Computed values

| Crystal | Space group | System | Method | Remark | Result | experiment |
|---|---|---|---|---|---|---|
| Ga6PAs5 | C2, #5 | +1% uniaxial deformation along [100] | SevenNet-0 (machine-learned potential) | - | elastic strain energy 0.500 meV per atom; σ (uniaxial, tension positive) 0.691 GPa | - |
| OsAl2B2 | P4/mbm, #127 | - | DFT (r2SCAN) | - | bulk modulus B 239 GPa | - |
| alpha-NbO2 | I41/a, #88 | under biaxial strain of -1% in the (001) plane | DFT-PBEsol | - | volume 11 Å3/atom | unstrained NbO2 (I41/a): volume = 11.72 Å³/atom (diffraction) |
| FePtNi4 | C2/m, #12 | - | EAM (force field) | - | lowest zone-center optical phonon frequency (negative if imaginary) 118.4 cm^-1 | - |
| ordered Cd0.25Hg0.75S | P-43m, #215 | under biaxial strain of -3% in the (110) plane | DFT (r2SCAN) | - | volume 25 Å3/atom | - |
| MnS6F2 | C2/m, #12 | ferromagnetically ordered | DFT (LDA) | - | volume 17 Å3/atom | - |
| VCoGe | P63mc, #186 | - | rMS-RPBEl | - | D(E) averaged from about 0.2 eV below to about 0.2 eV above E_F 0.359 states/eV per atom; total energy with respect to the P4/nmm structure -273.6 meV per atom | - |
| PbSnTeSe | Pmm2 | -1.5% uniaxial strain along [100] | hybrid DFT (HSE06) | - | maximum first-shell bond length around tellurium 3.302 Å; average transverse strain 0.541 % | - |
| AgGaTe2 | I-42d | +1% biaxial strain in the (001) plane | hybrid DFT (HSE06) | - | computed E_g (direct) 1.163 eV; directionally averaged hole effective mass (harmonic mean) 0.211 m₀; elastic strain energy 0.896 meV per atom; mean biaxial stress (tension positive) 0.483 GPa | unstrained AgGaTe2 (chalcopyrite, I-42d): band gap = 1.32 eV (298 K, direct) |
| rutile MgF2 | - | - | CHGNet 0.3.0 (machine-learned potential) | - | volume 11 Å3/atom | volume = 10.87 Å³/atom (diffraction) |
| monoclinic Cu2GeS3 | Cc, #9 | applied [001]–[010] shear of +2.25% | hybrid DFT (HSE06) | - | mean nearest-neighbour distance 2.244 Å; shortest Ge–neighbor distance in the first coordination shell 2.185 Å; maximum first-shell bond length around germanium 2.330 Å | - |
| Ti2RhAl5 | C2/m, #12 | - | DFT (LDA) | - | volume 15 Å3/atom | - |
| Hf2ZrSiC4 | P3m1, #156 | 40% unlike-species pairs, P3m1 ordering | RS-DDH+SOC | - | computed band gap 1.6 eV | - |
| CaCdOS | P63mc | - | DFT (LDA) | - | directionally averaged hole effective mass (harmonic mean) 0.493 m₀ | - |
| Na6CrS4 | P63mc, #186 | - | DFT (r2SCAN) | - | largest on-site spin moment 3.565 Bohr magnetons | - |
| TaWMo2Si2Ge6 | Imm2 | - | DFT (LDA) | doubtful: it includes the strain energy of another functional's geometry | enthalpy of formation -0.2 eV/atom | - |
| Mg6SnO8 | Fm-3m, #225 | under biaxial strain of +0.75% in the (001) plane | MS0 | - | computed band gap 4.4 eV | - |
| MnGaAl | P42/mmc, #131 | - | BEEF-vdW | - | bulk modulus B 98 GPa | - |
| NpAlGa | P6/mmm, #191 | under biaxial strain of +1.2% in the (0001) plane | DFT-PBEsol | - | D(E) averaged from about 0.4 eV below to about 0.4 eV above E_F 1.567 states/eV per atom; spin polarisation in the vicinity of the Fermi level 39.26 %; largest on-site spin moment 3.278 Bohr magnetons; elastic strain energy 2.743 meV per atom; mean biaxial stress (tension positive) 1.987 GPa | - |
| V3CrN4 | R-3m, #166 | - | PBEsol+SOC | doubtful | magnetic moment 0.2 μB per atom | - |
| AgCu | R-3m, #166 | -1.5% uniaxial deformation along [0001] | MACE-MPA-0 (machine-learned potential) | - | volume 15 Å3/atom | - |
| ordered Hf0.5Ti0.5S2 | C2/m, #12 | - | DFT (LDA) | - | enthalpy of formation -1.8 eV/atom | - |
| RbPbRhF6 | F-43m, #216 | under 6 GPa pressure | DFT-PBEsol | - | volume 13 Å3/atom | - |
| MnCo4Al2In | Pmmm | - | PBEsol+SOC | - | magnetic moment 0.6 μB per atom | - |